DFT results

Ti$_3$SiB$_4$ (space group P$\bar{6}$m2, no. 187) by DFT-PBEsol => volume 10.1 Å³ per atom
EuBaF$_4$ (space group I4$_1$/amd, no. 141) by DFT-r2SCAN => volume 18.0 Å³ per atom
TaTi$_3$ (space group Fm$\bar{3}$m, no. 225) by r2SCAN+rVV10 => volume 17.3 Å³ per atom
ZnCuZr$_2$ (space group Fm$\bar{3}$m, no. 225) by DFT-r2SCAN => volume 17.9 Å³ per atom
AgCs$_3$ (space group P$\bar{6}$m2, no. 187), spin polarization neglected by DFT-r2SCAN => volume 92.4 Å³ per atom
Sb$_2$O$_3$F$_3$ (space group R32, no. 155) by r2SCAN+rVV10 => volume 15.1 Å³ per atom
Zr2BS (space group P63/mmc) by DFT-PBEsol => volume 16.0 Å³ per atom
ordered Ga$_{0.5}$Al$_{0.5}$Bi (space group I$\bar{4}$2d, no. 122) by DFT (LDA) => volume 30.9 Å³ per atom
NbCu$_4$PSe$_3$ (space group R3m, no. 160) by DFT-r2SCAN => volume 19.5 Å³ per atom
FeSe (space group I-4m2) by r2SCANh => volume 23.2 Å³ per atom [measured: FeSe (P4/nmm): volume = 19.68 Å³/atom (293 K, diffraction)]
CuAsSe (space group Pnma, no. 62) by DFT-r2SCAN => volume 21.4 Å³ per atom [measured: CuAsSe (Pbcn): volume = 21.29 Å³/atom (diffraction)]
B2OS2 (space group R-3m) by rev-vdW-DF2 => volume 12.9 Å³ per atom